When Ca6S5 (calcium sulfide) in #12 is calculated with HSE06 hybrid DFT, the calculated max. energy gap near E_F is 2.284 eV and the calculated energy of the lowest unoccupied state relative to the highest occupied state is 0.938 eV. We ran r²SCAN+D3(BJ)-ATM on KH3Cu2P2O8F2 in C2/m and found that its calculated max. energy gap near E_F is 2.584 eV and its calculated energy of the lowest unoccupied state relative to the highest occupied state is 1.155 eV. We ran DFT-LDA on As substituting for Ge in GeSi5 in Pm (1 in 8) and found that its calculated max. energy gap near E_F is 0.258 eV and its calculated energy of the lowest unoccupied state relative to the highest occupied state is 0.000 eV. When a two-dimensional crystal of InSnSe3 (indium tin selenide) is calculated with HISS, the calculated max. energy gap near E_F is 1.847 eV and the calculated energy of the lowest unoccupied state relative to the highest occupied state is 1.847 eV. When the neutral sulfur vacancy (VS) (site 2 of 5) in Mo4S5SeTe2 in #6 (24-atom cell) is calculated with HSE06+D3(BJ), the calculated max. energy gap near E_F is 0.359 eV and the calculated energy of the lowest unoccupied state relative to the highest occupied state is 0.359 eV. When a sodium dopant on a strontium site (NaSr) in SrTa2O6 (strontium tantalum oxide) in #62 (1 in 4) is calculated with HSE06 hybrid DFT (remark: doubtful: a hybrid seldom loses a moment, so this one has probably kept a false state from its start), the calculated max. energy gap near E_F is 4.534 eV, the calculated energy of the lowest unoccupied state relative to the highest occupied state is 0.000 eV, the total magnetic moment per cell is 0.000 μB and the maximum local spin moment is 0.007 μB. Experimentally, undoped SrTa2O6 (orthorhombic, Pnma) has a band gap of 4.4 eV. We ran PBEsol+SOC on cubic CdTe and found that its calculated max. energy gap near E_F is 0.290 eV and its calculated energy of the lowest unoccupied state relative to the highest occupied state is 0.290 eV. Experiment gives it a band gap of 1.56 eV (0 K). When a phosphorus dopant on a vanadium site (P_V) in zircon-type YVO4 (1 in 6) is calculated with HSE06 hybrid DFT, the calculated max. energy gap near E_F is 4.473 eV and the calculated energy of the lowest unoccupied state relative to the highest occupied state is 4.473 eV. Experimentally, undoped YVO4 (zircon, I41/amd) has a band gap of 3.8 eV (single crystal, optical absorption and reflectance). We ran HSE12 on a selenium dopant on a tellurium site (SeTe) in K2Pd3Te4 (potassium palladium telluride) in #69 (1 in 16) and found that its calculated max. energy gap near E_F is 1.237 eV and its calculated energy of the lowest unoccupied state relative to the highest occupied state is 1.237 eV. When BaP2O4H4 in #68 is calculated with HSE06+D3(BJ), the calculated max. energy gap near E_F is 6.452 eV and the calculated energy of the lowest unoccupied state relative to the highest occupied state is 6.452 eV. When ferroelectric orthorhombic HfO2 is calculated with HISS, the calculated max. energy gap near E_F is 6.978 eV and the calculated energy of the lowest unoccupied state relative to the highest occupied state is 6.978 eV. In the lab, HfO2 (monoclinic, P21/c) shows a band gap of 6.0 eV (approximate). We ran DD-RSH-CAM on a tellurium dopant on a titanium site (TeTi) in tetragonal PbTiO3 (1 in 8) and found that its calculated max. energy gap near E_F is 3.932 eV and its calculated energy of the lowest unoccupied state relative to the highest occupied state is 3.932 eV. When a selenium dopant on a sulfur site (SeS) (2-fold site) in orthorhombic Sb2S3 (1 in 24) is calculated with DFT-LDA, the calculated max. energy gap near E_F is 1.166 eV and the calculated energy of the lowest unoccupied state relative to the highest occupied state is 1.166 eV. Experimentally, undoped Sb2S3 (orthorhombic stibnite, Pnma) has a band gap of 1.7 eV (single crystal, optical absorption). When neutral arsenic on the gallium site (AsGa) (next to 4 As) in InGa5P3As3 in #25 (24-atom cell) is calculated with HSE06 hybrid DFT, the calculated max. energy gap near E_F is 0.443 eV and the calculated energy of the lowest unoccupied state relative to the highest occupied state is 0.443 eV. When the neutral chlorine vacancy (VCl) (4-fold site) in KNa2SbCl6 in #146 (30-atom cell) is calculated with DFT-LDA, the calculated max. energy gap near E_F is 1.345 eV and the calculated energy of the lowest unoccupied state relative to the highest occupied state is 0.430 eV. We ran HSE06 hybrid DFT on Sb substituting for Al in wurtzite AlN in P63mc (1 in 36) and found that its calculated max. energy gap near E_F is 3.138 eV and its calculated energy of the lowest unoccupied state relative to the highest occupied state is 3.138 eV. As measured, undoped AlN (2H, P63mc) has a band gap of 6.05 eV (direct).